DFT results

[r2SCAN+U+rVV10] Rb2MnCl5 [P4/nmm] (remark: the magnetic order is undecided): max. atomic moment = 3.70 Bohr magnetons, net magnetization = 0.20 T, ferromagnetic stabilization energy relative to the lowest competing magnetic order = 0.0 meV per magnetic atom
[r2SCAN] RbO3 [P21]: max. atomic moment = 0.29 Bohr magnetons, net magnetization = 0.00 T, ferromagnetic stabilization energy relative to the lowest competing magnetic order = -1 meV per magnetic atom
[r2SCAN+U] MnBO3 [R-3]: max. atomic moment = 4.21 Bohr magnetons, net magnetization = 1.02 T, ferromagnetic stabilization energy relative to the lowest competing magnetic order = 18 meV per magnetic atom
[r2SCAN] MoMn4B5 [Cmcm]: max. atomic moment = 2.45 Bohr magnetons, net magnetization = 1.24 T, absolute spin polarisation at the Fermi level = 17 %, ferromagnetic stabilization energy relative to the lowest competing magnetic order = 30 meV per magnetic atom
[r2SCAN] MgMnPb [P4/nmm]: max. atomic moment = 4.03 Bohr magnetons, net magnetization = 0.00 T, absolute spin polarisation at the Fermi level = 0.0 %, ferromagnetic stabilization energy relative to the lowest competing magnetic order = -12 meV per magnetic atom
[r2SCAN] TiMoF6 [P21/c] (remark: the magnetic order is undecided): max. atomic moment = 1.69 Bohr magnetons, net magnetization = 0.00 T, ferromagnetic stabilization energy relative to the lowest competing magnetic order = -1 meV per magnetic atom
[r2SCAN] Ca4Mn [P-3m1]: max. atomic moment = 4.32 Bohr magnetons, net magnetization = 0.00 T, absolute spin polarisation at the Fermi level = 0.0 %, ferromagnetic stabilization energy relative to the lowest competing magnetic order = -52.6 meV per magnetic atom
[r2SCAN+U+rVV10] RbMnFeCl6 [Pmmm]: max. atomic moment = 4.36 Bohr magnetons, net magnetization = 0.00 T, ferromagnetic stabilization energy relative to the lowest competing magnetic order = -176 meV per magnetic atom
[r2SCAN+U] NiMnF4 [I4/mcm]: max. atomic moment = 4.40 Bohr magnetons, net magnetization = 0.52 T, ferromagnetic stabilization energy relative to the lowest competing magnetic order = -12 meV per magnetic atom
[r2SCAN+U+rVV10] AlMoI2Br4 [Pmc21]: max. atomic moment = 2.26 Bohr magnetons, net magnetization = 0.00 T, ferromagnetic stabilization energy relative to the lowest competing magnetic order = -138 meV per magnetic atom
[PBE] Mn4Co4CuSn [R-3m]: max. atomic moment = 3.07 Bohr magnetons, net magnetization = 1.57 T, absolute spin polarisation at the Fermi level = 25 %, ferromagnetic stabilization energy relative to the lowest competing magnetic order = 49.8 meV per magnetic atom
[r2SCAN] Mn3Co4Si [Im-3m]: max. atomic moment = 3.05 Bohr magnetons, net magnetization = 1.70 T, absolute spin polarisation at the Fermi level = 92 %, ferromagnetic stabilization energy relative to the lowest competing magnetic order = 98 meV per magnetic atom
[r2SCAN+rVV10] Ba3FeTe5 [P-62m]: max. atomic moment = 3.56 Bohr magnetons, net magnetization = 0.00 T, absolute spin polarisation at the Fermi level = 0.0 %, ferromagnetic stabilization energy relative to the lowest competing magnetic order = -28 meV per magnetic atom
[r2SCAN+U] Mo4O11 [Pnma]: max. atomic moment = 0.54 Bohr magnetons, absolute spin polarisation at the Fermi level = 0.0 %
[r2SCAN] Co5Al4Si2 [Immm]: max. atomic moment = 0.46 Bohr magnetons, net magnetization = 0.00 T, absolute spin polarisation at the Fermi level = 0.0 %, ferromagnetic stabilization energy relative to the lowest competing magnetic order = -1.7 meV per magnetic atom
[r2SCAN+U] Sr2Co2O5 [P4/mbm]: max. atomic moment = 2.73 Bohr magnetons, net magnetization = 0.00 T, ferromagnetic stabilization energy relative to the lowest competing magnetic order = -286 meV per magnetic atom; vs experiment: SrCoO2.5 (Ima2): ordered moment = 3.12 μB (for Co, give or take 0.13, the larger of two, on the octahedral site, at 10 K, by neutron diffraction, on a powder)